Formula; Space group; System; measured; Theory; Remark; Result
CoPtNi₂Ag₄; I4mm; -; -; HSE06; doubtful; "G_H 39.57 GPa; E_Hill 106.5 GPa; c11 142.4 GPa; c12 111.1 GPa; c13 96.86 GPa; c33 143.6 GPa"
CsAsCl₆; R3̄m; -; -; PBE0; -; calculated band-gap energy 3.17 eV
V3PdCu; I4mm; -; -; vdW-DF2; -; DOS near E_F (about ±0.2 eV) 0.907 states/eV per atom
CCl₃F₃Sn; C2/m; -; -; r2SCAN-L; -; calculated band-gap energy 3.98 eV
BiFeO3; R3c; -; volume = 12.40 Å³/atom (10 K, diffraction); CHGNet 0.3.0 (machine-learned potential); not the ground state; volume 12.8 Å^3/atom
ordered Sc₀.₄In₀.₄Al₀.₂N; R3m; -; -; HSE06; -; "calculated minimum direct band gap 2.733 eV; direction-averaged hole mass m_h (harmonic mean) 0.568 m0"
AuCu3-type PuAl₃; -; biaxial ε_∥ = +3%, (001) plane; -; r2SCAN; -; "DOS near E_F (about ±0.4 eV) 0.963 states/eV per atom; max. Γ phonon freq. (computed cell) 275.2 1/cm; strain energy per atom 14.37 meV per atom; mean in-plane stress σ_∥ (positive = tensile) 4.234 GPa"
NbRu₂Cu; P4/mmm; in the unit cell of NbRu₂Pt; -; r2SCAN; -; "⟨d_NN⟩ 2.748 Å; mean distance d_avg of the 12 nearest atoms from the Cu site 2.756 Å"
U2Co3Si; P63/mmc; -; -; PBEsol+SOC; -; "DOS near E_F (about ±0.4 eV) 1.610 states/eV per atom; maximum atom-resolved spin moment 0.137 μ_B; largest orbital moment magnitude on any atom 0.087 μ_B"
NaC₉H₇O₇; P1̄; uniaxially strained by -0.5% along [001]; unstrained NaC9H7O7 (P-1): volume = 10.08 Å³/atom (296 K, diffraction); r2SCAN; -; volume 10.0 Å^3/atom
MnRhCoSi; F4̄3m; -3% biaxial strain parallel to (001), zero out-of-plane strain; -; PBEsol; -; calculated band-gap energy 0.00 eV
C₂₂H₁₉NOSe; P1; at a pressure of 2 GPa; -; HSE06+D3(BJ); doubtful: the cell isn't fully relaxed; calculated band-gap energy 2.98 eV
K5AgAs2; R-3m; -; -; r2SCAN; -; electron band mass 0.22 m0
phosphorus; Pa3̄; at a pressure of 3 GPa; -; MS1; doubtful; DOS near E_F (about ±0.4 eV) 0.318 states/eV per atom
K2FeRuO6; R3m; -; -; r2SCAN; -; net magnetic moment μ 0.18 μB/atom
CaIr₂In₂; P2₁/m; -; -; rMS-RPBEl; -; calculated band-gap energy 0.00 eV
mercurous iodide; I4/mmm; at a pressure of 0.5 GPa; -; evGW@r2SCAN; -; calculated minimum direct band gap 3.313 eV
Cd₂Hg₃ZnTe₆; Cm; at a pressure of 4 GPa; -; r2SCAN; -; volume 31.6 Å^3/atom
Pb₂ZrO₄; I4/mmm; -; -; vdW-DF; -; ΔE_f -2.31 eV atom⁻¹
PbNS3; R-3; -; -; rev-vdW-DF2; -; volume 20.5 Å^3/atom
HfNbPtS₆; P3m1; biaxial ε_∥ = -4.5%, (0001) plane; -; rev-vdW-DF2; -; volume 18.8 Å^3/atom
KBe₄As₃; P4/mmm; -; -; CHGNet 0.3.0 (machine-learned potential); -; volume 17.2 Å^3/atom
MnFe3Ni12; P4/mmm; +1% uniaxial strain along [110], other dimensions held; -; MEAM (force field); -; "strain energy per atom 1.054 meV per atom; uniaxial tensile stress (negative in compression) 2.957 GPa"
Ca₃PdGa₃Sn₂; P6̄2m; -; -; r2SCAN; -; ΔE_f -0.63 eV atom⁻¹